Computed values

Calculations on Cd$_{3}$Pu (Pm$\bar{3}$m, #221) with hybrid DFT (HSE06) (remark: not the ground state; doubtful: the cells may be in different spin or electronic states, so their differences needn't come from the stated change) yield a density of states N(E) averaged over approximately E$_{F}$ ± 0.4 eV of 0.955 states/eV per atom and a maximum spin magnetic moment on a single atom of 5.639 μ_B.

With DFT (r2SCAN), we obtain for GeSi$_{5}$V$_{3}$ (C2, #5) a Debye temperature from elastic constants of 758.3 K.

Calculations on AlGa$_{3}$SSe$_{3}$ (P3m1, #156) (-1.5% biaxial strain in the (0001) plane) with HSE06+D3 yield a perpendicular strain ε$_{⊥}$ along the (0001) normal of 0.893 %.

Calculations on Ni3C (P6322) (+2.25% biaxial strain in the (10-10) plane) with DFT (LDA) yield a density of states N(E) averaged over approximately E$_{F}$ ± 0.2 eV of 0.650 states/eV per atom.

Calculations on Ca4Bi4O8IBr3 (Cm) (-1.5% biaxial strain in the (010) plane) with DFT (PBEsol) yield an orientationally averaged effective hole mass (harmonic average) of 1.612 m_0, a strain energy of 3.141 meV per atom and an average in-plane stress (σ$_{xx}$ + σ$_{yy}$)/2 (tensile > 0) of -1.534 GPa.

Calculations on InB3P3As (Cm) (+1% biaxial strain in the (001) plane) with PET-OMat-S (machine-learned potential) yield a mean atomic volume of 16 Å³/atom.

Calculations on ScSiGeTaO8 (I-4m2, tetragonal) with DFT (r2SCAN) yield an orientationally averaged effective hole mass (harmonic average) of 3.232 m_0.

Calculations on RbCrTeO6 (P312) (at 5 GPa) with DFT (r2SCAN) yield an orientationally averaged effective hole mass (harmonic average) of 2.636 m_0 and a maximum spin magnetic moment on a single atom of 1.163 μ_B.

With GFN1-xTB (tight binding), we obtain for B$_{3}$InNP$_{3}$ (Pm, #6) a density of states N(E) averaged over approximately E$_{F}$ ± 0.2 eV of 0.146 states/eV per atom.

With HSE06+D3(BJ), we obtain for silicon monosulfide (Cmc2$_{1}$, #36) (+1.5% uniaxial strain along [100]) a mean atomic volume of 21 Å³/atom.

Calculations on C$_{4}$N$_{5}$S$_{3}$ (P$\bar{1}$, #2) (at 4.5 GPa) with rVV10 yield a mean atomic volume of 12 Å³/atom. Experimentally, C4N5S3 (P-1) at ambient pressure has a volume of 13.91 Å³/atom (293 K, diffraction).

With DFT (PBEsol), we obtain for NbO$_{4}$Ta (Pmn2$_{1}$, #31) (at 5 GPa) a mean atomic volume of 11 Å³/atom.

With DFT (PBEsol), we obtain for AsGa$_{4}$N$_{2}$P (Cm, #8) (+2.25% shear strain between [010] and [100]) a density of states N(E) averaged over approximately E$_{F}$ ± 0.2 eV of 0.113 states/eV per atom, a strain energy of 1.202 meV per atom and a tangential stress of 1.075 GPa.

Calculations on SSe$_{5}$SnZr$_{2}$ (Cm, #8) (-0.8% biaxial strain in the (001) plane) with PET-MAD-S 1.6+D3(BJ) (machine-learned potential) yield a strain energy of 0.874 meV per atom and an average in-plane stress (σ$_{xx}$ + σ$_{yy}$)/2 (tensile > 0) of -0.745 GPa.

Calculations on Au$_{3}$In$_{2}$ (Fddd, #70) with SevenNet-l3i5 (machine-learned potential) yield a mean atomic volume of 22 Å³/atom.

Calculations on AuCu$_{6}$Sn (P$\bar{6}$m2, #187) with DFT (LDA) (remark: doubtful: it includes the strain energy of another functional's geometry) yield a formation energy of 0.0 eV/atom.